Q: What does HSE06 hybrid DFT give for Hf2TiCrN4 (P2/m)?
A: The maximum local spin moment is 2.517 Bohr magnetons.

Task: estimate the DFT-LDA result for GeSb2S4 (R3m).
Answer: theoretical band-gap energy 0.19 eV

Q: What does r2SCAN meta-GGA give for 2H-silver aluminate (+2.4% biaxial strain in the (11-20) plane, other dimensions held)?
A: The absorption edge at α = 10 μm⁻¹ is 3.338 eV, the optical reflectivity at a wavelength of 589 nm is 18.09 %, the n at 589 nm is 2.480, the k (589 nm) is 0.000, the n at 193 nm is 0.906 and the k (193 nm) is 0.919.

Q: What does rev-vdW-DF2 give for H6SeSBr2 (R3m) (+0.5% biaxial strain in the (0001) plane)?
A: The cell volume per atom is 15.7 Å³/atom.

Task: estimate the HSE06 hybrid DFT result for PbBi3Fe3TiO12 (R3).
Answer: mass density 8.128 g/cm3, mean nearest-neighbour distance 1.990 Å, lattice parameter a 5.596 Å, unit-cell edge length c 28.06 Å and Pb-site bond length averaged over the 12 nearest neighbours 2.869 Å

Q: What does rMS-RPBEl give for L10 VRh (at 12 GPa)?
A: The cell volume per atom is 12.9 Å³/atom.
Experiment gives VRh (P4/mmm) at ambient pressure a volume of 13.58 Å³/atom (diffraction).

Q: What does DFT-LDA give for WN (P63mc)?
A: The electronic DOS in a window of about ±0.2 eV centered on the Fermi energy is 0.703 states/eV per atom and the mean Fermi velocity ⟨v_F⟩ is 3.902 10⁵ m/s.

Task: estimate the DFT (PBEsol) result for YB12 (Fm-3m) (on the lattice of UB12).
Answer: electronic DOS in a window of about ±0.4 eV centered on the Fermi energy 0.074 states/eV per atom